{"compound": "TiNiSi4", "space_group": "R-3m", "method": "LDA", "remark": "doubtful: it includes the strain energy of another functional's geometry", "formation energy per atom [eV/atom]": -0.43}
{"compound": "Au4SnSb", "space_group": "R3", "method": "RPBE", "remark": "doubtful: it includes the strain energy of another functional's geometry", "formation energy per atom [eV/atom]": 0.00}
{"compound": "Mo6PbS8", "space_group": "R-3", "method": "MS2", "remark": "doubtful: it includes the strain energy of another functional's geometry", "formation energy per atom [eV/atom]": -0.71}
{"compound": "Cu2CdSnO4", "space_group": "P-3m1, No. 164", "method": "SevenNet-l3i5 (machine-learned potential)", "formation energy per atom [eV/atom]": -0.79}
{"compound": "Na4HgP2", "space_group": "R-3m, No. 166", "method": "LDA", "remark": "doubtful: it includes the strain energy of another functional's geometry", "formation energy per atom [eV/atom]": -0.36}
{"compound": "FeCuMn4O8", "space_group": "F-43m", "method": "PBEsol", "remark": "not the ground state", "formation energy per atom [eV/atom]": -1.50}
{"compound": "Cd2Hg2SeTe3", "space_group": "Pm", "method": "PBEsol", "formation energy per atom [eV/atom]": -0.27}
{"compound": "CdZnSe2", "space_group": "P3m1", "method": "PET-OMAD-S (machine-learned potential)", "formation energy per atom [eV/atom]": -0.59}
{"compound": "Bi2O2Se", "space_group": "R-3m", "method": "PBE+D3(BJ)", "formation energy per atom [eV/atom]": -0.81, "experimental value": "Bi2O2Se (I4/mmm): formation enthalpy = -438 kJ/mol, or -0.907 eV per atom (give or take 0.035, at 298 K, from decomposition pressures)"}
{"compound": "LaTiO2S", "space_group": "P4/mmm", "method": "PBE", "formation energy per atom [eV/atom]": -2.53}
{"compound": "SrAl2HfO6", "space_group": "Imm2, No. 44", "method": "r2SCAN", "formation energy per atom [eV/atom]": -3.33}
{"compound": "BeZnSeTe", "space_group": "P3m1", "method": "PET-MAD-S 1.6 (machine-learned potential)", "formation energy per atom [eV/atom]": -0.61}
{"compound": "YInAl2N4", "space_group": "P2/m, No. 10", "method": "PBE", "remark": "doubtful: it includes the strain energy of another functional's geometry", "formation energy per atom [eV/atom]": -0.82}
{"compound": "perovskite TiFeO3", "space_group": "Pnma", "method": "PBE", "remark": "not the ground state; doubtful: it includes the strain energy of another functional's geometry", "formation energy per atom [eV/atom]": -2.22, "experimental value": "TiFeO3 (ilmenite, R-3): formation enthalpy = -1232 kJ/mol (298 K)"}
{"compound": "LiV2O5", "space_group": "Pmmn, No. 59", "method": "PBE+D3(BJ)", "formation energy per atom [eV/atom]": -2.32}
{"compound": "CaYScO4", "space_group": "I4mm", "method": "PBEsol", "remark": "doubtful: it includes the strain energy of another functional's geometry", "formation energy per atom [eV/atom]": -3.41}
{"compound": "Ti3Ir3GeSi2", "space_group": "P-62m, No. 189", "method": "SCAN", "remark": "doubtful: it includes the strain energy of another functional's geometry", "formation energy per atom [eV/atom]": -1.01}
{"compound": "NaAgH2O2", "space_group": "Pma2", "method": "PBEsol", "formation energy per atom [eV/atom]": -0.94}
{"compound": "Ge5SiN8", "space_group": "F-43m, No. 216", "method": "PBEsol", "formation energy per atom [eV/atom]": -0.27}
{"compound": "Ba2ZrTiO6", "space_group": "Fm-3m, No. 225", "method": "BLYP", "formation energy per atom [eV/atom]": -3.31}
{"compound": "KYOS", "space_group": "Pmm2, No. 25", "method": "SevenNet-0+D3(BJ) (machine-learned potential)", "formation energy per atom [eV/atom]": -2.18}
{"compound": "Ta4WMoC6", "space_group": "P3m1, No. 156", "method": "TPSS", "remark": "doubtful: it includes the strain energy of another functional's geometry", "formation energy per atom [eV/atom]": -0.42}
{"compound": "TlAlPAs", "space_group": "Pmm2, No. 25", "method": "PBEsol", "formation energy per atom [eV/atom]": -0.13}
{"compound": "BaAl2TiO6", "space_group": "P4/mmm, No. 123", "method": "rSCAN", "remark": "doubtful: it includes the strain energy of another functional's geometry", "formation energy per atom [eV/atom]": -2.87}
{"compound": "NaCuBr2", "space_group": "P4/mmm, No. 123", "method": "PBE", "formation energy per atom [eV/atom]": -0.85}
{"compound": "InGa3O6", "space_group": "Cm, No. 8", "method": "RPBE", "remark": "doubtful: it includes the strain energy of another functional's geometry", "formation energy per atom [eV/atom]": -1.49}
{"compound": "Ge3CO8", "space_group": "Cmmm, No. 65", "method": "SevenNet-l3i5 (machine-learned potential)", "remark": "doubtful: it relaxed to a cell whose proportions differ from the given one's by over 8%", "formation energy per atom [eV/atom]": -0.93}
{"compound": "HfAlN", "space_group": "P31m, No. 157", "method": "LDA", "remark": "doubtful: it includes the strain energy of another functional's geometry", "formation energy per atom [eV/atom]": -0.88}
{"compound": "Sn5As3", "space_group": "R3m, No. 160", "method": "PBEsol", "remark": "doubtful: it includes the strain energy of another functional's geometry", "formation energy per atom [eV/atom]": -0.03}
{"compound": "CaSrZrSnO6", "space_group": "F-43m", "method": "rVV10", "formation energy per atom [eV/atom]": -2.87}
{"compound": "Al2TeSe", "space_group": "P3m1", "method": "rev-vdW-DF2", "formation energy per atom [eV/atom]": -0.53}
{"compound": "ScPb2BiO6", "space_group": "Amm2", "method": "r2SCAN", "formation energy per atom [eV/atom]": -1.78}